Computed values

Within DFT-r2SCAN, Al2ZrSr3O9 in P-3m1 is found to have a lattice constant a of 5.521 Å, a lattice constant c of 6.804 Å, a density of 5.103 g/cm³, a mean distance to the nearest neighbour of 2.069 Å and a mean distance from Sr to its 12 nearest neighbours of 2.768 Å.
Ge2MnSe4 in R-3m (at 2 GPa) was studied in r2SCAN+rVV10, where its lattice constant a equals 3.677 Å, its lattice constant c equals 37.64 Å, its density equals 5.834 g/cm³, its mean distance to the nearest neighbour equals 2.543 Å, its shortest distance from Ge to its first shell of neighbours equals 2.533 Å and its longest distance from Ge to its first shell of neighbours equals 2.533 Å.
Within r2SCAN+rVV10, Sn3GeSe4 in Pm is found to have a lattice constant a of 4.574 Å, a lattice constant b of 4.042 Å, a lattice constant c of 11.42 Å, a density of 5.857 g/cm³, a mean distance to the nearest neighbour of 2.678 Å and a β of the conventional cell of 90.15 °.
4H-Ag in P6_3/mmc (-2.4% [11-20] uniaxial strain) was studied in DFT-r2SCAN, where its lattice constant a equals 2.917 Å, its lattice constant c equals 9.498 Å, its density equals 10.43 g/cm³, its mean distance to the nearest neighbour equals 2.840 Å, its shortest distance from Ag to its first shell of neighbours equals 2.840 Å and its longest distance from Ag to its first shell of neighbours equals 2.917 Å. In the lab, unstrained Ag (Fm-3m) shows a density of 10.5 g/cm³ (pure). In the lab, unstrained Ag (P63/mmc) shows a = 2.886, c = 10 Å (diffraction).
ZnSiS3 in R-3 was studied in HSE06+D3, where its lattice constant a equals 5.931 Å, its lattice constant c equals 17.52 Å, its density equals 3.540 g/cm³ and its mean distance to the nearest neighbour equals 2.270 Å.
Within DFT-r2SCAN, PbTi2O5 in Pmmn is found to have a lattice constant a of 3.744 Å, a lattice constant b of 11.59 Å, a lattice constant c of 5.072 Å, a density of 5.781 g/cm³, a mean distance to the nearest neighbour of 1.907 Å and a shortest distance from Ti to its first shell of neighbours of 1.704 Å.
SnCd4Te5 in Imm2 was studied in DFT-HSE06, where its lattice constant a equals 4.652 Å, its lattice constant b equals 24.22 Å, its lattice constant c equals 6.633 Å, its density equals 5.361 g/cm³ and its mean distance to the nearest neighbour equals 2.865 Å.
CoSi in Pnma (-0.5% [010] uniaxial strain) was studied in DFT-r2SCAN, where its lattice constant a equals 5.257 Å, its lattice constant b equals 2.878 Å, its lattice constant c equals 5.988 Å, its density equals 6.380 g/cm³, its mean distance to the nearest neighbour equals 2.265 Å and its shortest distance from Co to its first shell of neighbours equals 2.265 Å. Experiment gives unstrained CoSi (cubic, P213) a density of 6.65 g/cm³.
ScYO4 in Cm (at 9 GPa) was studied in DFT-HSE06, where its lattice constant a equals 6.593 Å, its lattice constant b equals 3.487 Å, its lattice constant c equals 5.836 Å, its density equals 4.925 g/cm³, its mean distance to the nearest neighbour equals 1.885 Å and its shortest distance from Y to its first shell of neighbours equals 2.169 Å.
Within DFT-r2SCAN, BiAgSrBa in F-43m is found to have a lattice constant a of 8.234 Å, a density of 6.446 g/cm³, a mean distance to the nearest neighbour of 3.566 Å, a shortest distance from Ba to its first shell of neighbours of 3.566 Å and a longest distance from Ba to its first shell of neighbours of 3.566 Å.
Within DFT-PBEsol, Co5Si in Cmmm is found to have a lattice constant a of 3.461 Å, a lattice constant b of 10.40 Å, a lattice constant c of 3.433 Å, a density of 8.679 g/cm³ and a mean distance to the nearest neighbour of 2.412 Å.
Within DFT-HSE06, HgAg2GeS4 in I-42m is found to have a lattice constant a of 5.625 Å, a lattice constant c of 11.81 Å, a density of 5.487 g/cm³, a mean distance to the nearest neighbour of 2.359 Å, a shortest distance from Ge to its first shell of neighbours of 2.234 Å and a longest distance from Ge to its first shell of neighbours of 2.234 Å. Experiment gives HgAg2GeS4 (orthorhombic) a density of 5.629 g/cm³ (X-ray density).